Calculations on Al2Ru (space group I4/mmm) with r2SCAN meta-GGA yield an elastic shear modulus of 138 GPa and a Young's modulus of 332 GPa. With r2SCAN meta-GGA, we obtain for SrSbO3 (space group P21/c) an elastic shear modulus of 59 GPa and a Young's modulus of 155 GPa. Calculations on the (10-10) surface of BaHg5 (space group P6/mmm) with r2SCAN meta-GGA yield a γ_surf of 0.40 J m⁻². With r2SCAN meta-GGA, we obtain for TaNb2Al (space group P42/mmc) a mean atomic volume of 17.4 Å3/atom. Calculations on Cu2GeO4Zn (space group P2/m) with HSE06 hybrid DFT yield a theoretical direct band gap of 2.28 eV. Calculations on Co3Mn5O9 (space group P21) (temperature: 300) with Boltzmann equation in r2SCAN+U yield a r2SCAN+U BTE mode-averaged phonon linewidth normalized by frequency at 300 K of 2.63 % and a wave-like tunneling fraction of the lattice thermal conductivity at 300 K from the Boltzmann transport equation with r2SCAN+U of 19.78 %. Calculations on zinc-blende GaSb with HSE06 with spin-orbit coupling yield a minimum direct gap minus fundamental gap from HSE06 with spin-orbit coupling of 0.00 eV and a spin–orbit lowering of the HSE06 gap Eg of 0.24 eV. With Meep, on r2SCAN with the gap of HSE06, we obtain for BiDy3K4S8 (space group R-3m) a wire-grid polarizer extinction ratio at 193 nm of 25.8 dB and a wire grid polarizer transmission (193 nm) of 29 %. Calculations on SrZn2Sb2 (space group Pnma) (temperature: 300, bands: hse06, carriers: electrons, doping: 19) with r2SCAN's bands fitted to HSE06's (with spin-orbit coupling) yield an input bandgap (HSE06+SOC) of 0.48 eV. Experiment gives AuCs (Pm-3m) a volume of 38.60 Å³/atom (293 K, diffraction). With r2SCAN+rVV10, we obtain for AuCs (space group Fm-3m) a mean atomic volume of 45.4 Å3/atom. With HSE06 hybrid DFT, we obtain for Ag2MgO4 (space group I41/a) a theoretical energy band gap of 2.36 eV. With r2SCAN with the gap of HSE06, with independent particles, we obtain for Nb3Sb2Te5 (space group I-43m) an imaginary refractive index k of the film at 365 nm of 3.37 and a refractive index n of the film at 365 nm of 4.00. With r2SCAN+U, we obtain for O6UW (space group R-3) an electronic part of the relative permittivity (εel) of 6.41, a frequency of the lowest-lying optical mode of 97 cm-1, a maximum phonon frequency ω_max at Γ (with NAC) of 956 cm-1, a maximum principal refractive index n_max of 2.56 and a largest principal Born effective charge of W of 11.50 e. With HSE06 hybrid DFT, we obtain for AgAs2Hg2Se6Tl (space group I-42m) a theoretical energy band gap of 1.67 eV. With r2SCAN+rVV10, we obtain for Br7Ge2Rb3 (space group P21/c) a formation enthalpy of -1.33 eV per atom. In the lab, CrCuO2 (R-3m) shows a thermal conductivity of 5.5 W/(m K) (polycrystal, 300 K). Calculations on CrCuO2 (space group R-3m) (temperature: 300, grain: 20) with HSE06 hybrid DFT (remark: without scattering by spins) yield a highest principal lattice thermal conductivity at 300 K from the Peierls–Boltzmann equation with the HSE06 hybrid functional of 93.71 W/(m K), an isotropic average of κl at 300 K in the absence of isotopic disorder (HSE06 Boltzmann transport calculation) of 85.58 W/(m K), a κph(300 K) along a from HSE06 Boltzmann transport calculations of 77.90 W/(m K), a lattice thermal conductivity along the b axis at 300 K from the Boltzmann transport equation with HSE06 of 77.90 W/(m K) and a lattice thermal conductivity along the c axis at 300 K (BTE, HSE06) of 93.71 W/(m K).